Experiment gives MgS (Fm-3m) a volume of 17.61 Å³/atom (diffraction). When B4 magnesium sulfide is calculated with r2SCAN meta-GGA, the mean atomic volume is 23 Å³ per atom.